1. Ge9O3N10 [P21/m]: HSE06 calculated direct gap Eg^dir 3.62 eV
2. Si15C12N4 [I-43m]: HSE06 calculated direct gap Eg^dir 2.83 eV
3. CrTiNbO6 [P312]: r2SCANh calculated direct gap Eg^dir 2.96 eV, mass per unit volume 5.17 g/cm^3, ΔE vs. competing phases 44 meV/atom
4. Sn2SbTe2 [R3m]: HSE06 calculated direct gap Eg^dir 0.46 eV
5. AlSiSe [R-3m]: HSE06 calculated direct gap Eg^dir 2.38 eV
6. cubic BaZrO3 [Pm-3m]: HSEsol calculated direct gap Eg^dir 4.94 eV, calculated band-gap energy (incl. SOC) 4.66 eV, mass per unit volume 6.37 g/cm^3, ΔE vs. competing phases -49 meV/atom; vs experimental value: smallest direct gap = 4.86 eV (cubic perovskite, UV-visible transmittance), band gap = 5.0 eV (perovskite, powder, optical spectroscopy), density = 6.26 g/cm³ (cubic, theoretical (X-ray) density)
7. InSiPS [P1]: r2SCAN+rVV10 calculated direct gap Eg^dir 0.64 eV
8. Al6Si6B7N7Se6 [P3]: HSE06 calculated direct gap Eg^dir 2.53 eV